r2SCAN predicts that Cs3NbO4 [No. 44] (+1.5% equibiaxial strain in (001), other strain components zero) has a calculated lowest direct bandgap of 3.949 eV.
HSE12s predicts that VZr3S7Se [No. 156] has a calculated band gap of 0.50 eV.
PBEsol+DMFT gives Ti2Ir2Co2CdGa [No. 115] (lattice parameters set to Ti2Ir2Co2ZnGa values) a largest local d moment surviving at long times in the paramagnet of 0.445 μ_B, a largest unscreened (instantaneous) d-shell local moment of 1.571 μ_B and a mass enhancement factor of 1.624.
PET-OMAD-S (machine-learned potential) gives RuCuZn2 [No. 166] a formation energy of 0.00 eV per atom.
PBEsol gives InGaMgO4 [No. 160] (+1.6% equibiaxial strain in (0001), other strain components zero) an electron effective mass m* of 0.23 mₑ.
PBEsol predicts that Cs2TeCl4Br2 [No. 139] has a formation energy of -1.35 eV per atom.
PBEsol predicts that SiGe9 [No. 119] has a formation energy of 0.01 eV per atom.
LDA gives CaMoO4 [I41/a] (at 16 GPa) a calculated band gap of 3.23 eV. As measured, CaMoO4 (tetragonal scheelite, I41/a) at ambient pressure has a band gap of 3.79 eV (powder, UV-vis diffuse reflectance).
revM11 gives C2H6Cl5SeTa [No. 36] (at p = 1 GPa) a calculated band gap of 8.54 eV.
PET-OMat-S+D3(BJ) (machine-learned potential) gives HgF [I4/mmm] (remark: without LO-TO splitting) a top zone-centre optical mode of 327 cm⁻¹.
BEEF-vdW predicts that YScAlIn3Te6 [No. 1] has a calculated band gap of 0.56 eV.
SCAN+rVV10 predicts that Zr2N2O [I4/mmm] (+2% biaxial strain in the (100) plane) has a strain energy Es of 7.788 meV per atom and an avg. in-plane stress (+ = tension) of 3.662 GPa.
PBEsol gives CsKLiSb [No. 11] a bulk elastic modulus of 14 GPa.
HSE06 gives W2Se3I2Br2 [No. 1] a calculated band gap of 0.00 eV.
PET-OMat-S (machine-learned potential) gives InGaSb2 [No. 156] a lowest ω_opt(Γ) (< 0 if imaginary) of 31.67 cm⁻¹.
r2SCAN predicts that Nb2C [No. 164] (+2.25% equibiaxial strain in (10-10)) has an atomic volume of 14.5 Å³ per atom.
revPBE0 gives AgHg2GaTe4 [No. 121] (-2.25% equibiaxial strain in (001)) a calculated lowest direct bandgap of 1.137 eV.
rigid-ion Morse (force field) predicts that MnAl2GeO6 [R3] has a lowest ω_opt(Γ) (< 0 if imaginary) of 184.2 cm⁻¹.
r2SCAN predicts that Zn5MnPt6 [Immm] (remark: not the ground state) has a net magnetic moment μ of 0.37 μ_B/atom.
r2SCAN gives Rb2MoOCl5 [No. 107] (+1% equibiaxial strain in (110)) a largest local spin magnetic moment μ_spin of 0.877 μ_B, a strain energy Es of 0.242 meV per atom and an avg. in-plane stress (+ = tension) of 0.208 GPa.
HSE06 gives Ga2Al4N3As3 [P3m1] a DOS within ~0.4 eV of EF of 0.058 states/eV per atom.
LDA predicts that Nb2N [I41/amd] has a DOS within ~0.2 eV of EF of 0.529 states/eV per atom.
SCAN predicts that Au2CdGeS4 [No. 38] has a DOS within ~0.2 eV of EF of 0.174 states/eV per atom.
rev-vdW-DF2 predicts that RuO4 [No. 15] (-2% equibiaxial strain in (001)) has a calculated lowest direct bandgap of 2.377 eV.